Simulation summary

According to PET-OMat-S (machine-learned potential), orthorhombic In2GaPSb2 (Imm2, no. 44) (shear strain of +5.4% between the [100] and [001] directions) (remark: without LO-TO splitting) has a highest optical phonon frequency at Γ of 287 cm^-1.
According to PET-OMat-S (machine-learned potential), rhombohedral Hf2NP (R-3m, no. 166) (remark: without LO-TO splitting) has a highest optical phonon frequency at Γ of 465 cm^-1.
At the LDA level, orthorhombic Al4P3As (Amm2, no. 38) (remark: without LO-TO splitting) shows a highest optical phonon frequency at Γ of 431 cm^-1.
At the PBE level, h-ScN (P63/mmc) (remark: without LO-TO splitting) shows a highest optical phonon frequency at Γ of 496 cm^-1. In the lab, ScN (Fm-3m) shows a highest zone-centre phonon of 340.7 cm⁻¹ (film, spectroscopic ellipsometry).
At the PBEsol level, Al2AsSb (P3m1) (remark: without LO-TO splitting) shows a highest optical phonon frequency at Γ of 354 cm^-1.
According to PBEsol, chalcopyrite cadmium germanium diarsenide (I-42d, no. 122) (biaxially strained by +1.5% in the (001) plane) (remark: without LO-TO splitting) has a highest optical phonon frequency at Γ of 259 cm^-1. When unstrained CdGeAs2 (I-42d) is measured, the highest zone-centre phonon is 273.7 cm⁻¹ (room-temperature micro-Raman).
According to PBEsol, AlB2-type zirconium boride (P6/mmm, no. 191) (uniaxially strained by +3.6% along [11-20]) (remark: without LO-TO splitting) has a highest optical phonon frequency at Γ of 776 cm^-1.
According to r2SCAN+D3(BJ)-ATM, c-boron monophosphide ((001) plane strained biaxially by +2.25%, remaining dimensions unchanged) (remark: without LO-TO splitting) has a highest optical phonon frequency at Γ of 792 cm^-1. As measured, unstrained BP (zinc blende, F-43m) has a highest zone-centre phonon of 794 cm⁻¹ (300 K, Raman scattering).
According to PET-OMat-S+D3(BJ) (machine-learned potential), cubic K2AgInF6 (Fm-3m, no. 225) (remark: without LO-TO splitting) has a highest optical phonon frequency at Γ of 495 cm^-1.
At the PBEsol level, tetragonal HfTi2N2O (I4mm, no. 107) (remark: without LO-TO splitting) shows a highest optical phonon frequency at Γ of 651 cm^-1.
At the LDA level, Ca3CSe (Pm-3m) (on the lattice of Ca3CTe) (remark: without LO-TO splitting) shows a highest optical phonon frequency at Γ of 369 cm^-1.
According to PBE, a 2D form of MoSSe (remark: without LO-TO splitting) has a highest optical phonon frequency at Γ of 373 cm^-1.
According to PBEsol, A-type lanthanum(III) oxide (biaxially strained by +1.5% in the (0001) plane) (remark: without LO-TO splitting) has a highest optical phonon frequency at Γ of 436 cm^-1. Experiment gives unstrained La2O3 (P-3m1) a highest zone-centre phonon of 408 cm⁻¹ (single crystal, Raman spectroscopy).
At the PBE level, HfO2 (P42/nmc) (+1.5% biaxial strain in the (110) plane) (remark: without LO-TO splitting) shows a highest optical phonon frequency at Γ of 648 cm^-1. Experimentally, unstrained HfO2 (P21/c) has a highest zone-centre phonon of 773 cm⁻¹ (Raman scattering).
According to MACE-MPA-0 (machine-learned potential), tetragonal SrCdOsO4 (I4mm, no. 107) (remark: without LO-TO splitting) has a highest optical phonon frequency at Γ of 768 cm^-1.
At the PET-OMAD-S (machine-learned potential) level, cubic BaHg3 (Pm-3m, no. 221) (remark: without LO-TO splitting) shows a highest optical phonon frequency at Γ of 92 cm^-1.